DFT results

* cubic perovskite KNiF3 (Pm-3m), -1.2% uniaxial strain along [110]: PET-OMat-S (machine-learned potential) volume 13.4 Å³ per atom
* Na₅Cl₄Br (R3̄m, no. 166): DFT (LDA) volume 21.5 Å³ per atom
* ReMoO₆ (P4/mmm, no. 123), (001) biaxial strain, ε = +2.4%: DFT-PBE volume 14.3 Å³ per atom
* SiGe (P6₃/mmc, no. 194): DFT-PBE volume 18.4 Å³ per atom
* B6N5P (Cm), -1% biaxial strain in the (010) plane: MACE-MPA-0 (machine-learned potential) volume 6.8 Å³ per atom
* TiTa₂Si₆ (C222, no. 21): PET-MAD-S 1.6 (machine-learned potential) volume 14.1 Å³ per atom
* Sc₂H₃P₃O₉ (P6₃/m, no. 176), (0001) biaxial strain, ε = +2.4%: DFT-PBE volume 15.1 Å³ per atom [observed: unstrained Sc2H3P3O9 (P63/m): volume = 13.52 Å³/atom (293 K, diffraction)]
* Si₃P₄ (P6₃/m, no. 176): PET-OMat-S (machine-learned potential) volume 21.8 Å³ per atom